According to GW (G0W0 from r²SCAN), BiSr2I (R-3m, No. 166) has a calculated smallest direct gap of 1.935 eV.
At the HSE06 level, ScLu3S8 (P1, No. 1) shows a calculated smallest direct gap of 2.964 eV and a hole mass (harmonic mean over directions) of 0.794 m_e.
According to evGW0@r²SCAN, CdCu2SiSTe2Se (Cm, No. 8) (+2.4% [100]/[010] shear strain) has a calculated smallest direct gap of 0.987 eV.
At the DD-RSH-CAM level, Mg3SSe2 (Immm, No. 71) ((001) biaxial strain, ε = +1%) shows a calculated smallest direct gap of 3.233 eV.
At the PBEsol level, CsAuF6 (cesium hexafluoroaurate(V)) (R-3, No. 148) (-3% biaxial strain parallel to (10-10), zero out-of-plane strain) shows a calculated smallest direct gap of 2.417 eV.
At the r2SCAN level, Ruddlesden-Popper dibarium stannate ([110] axis strained uniaxially by -1%) shows a calculated smallest direct gap of 3.801 eV.
In experiments on AlN (F-43m), the smallest direct gap is 5.93 eV (film, spectroscopic ellipsometry). At the HSE06 level, zinc blende aluminium nitride ([001] axis strained uniaxially by +1.5%) shows a calculated smallest direct gap of 5.502 eV.
At the HSE06 level, ordered PbS0.4Se0.6 (I4/mmm, No. 139) shows a calculated smallest direct gap of 0.771 eV.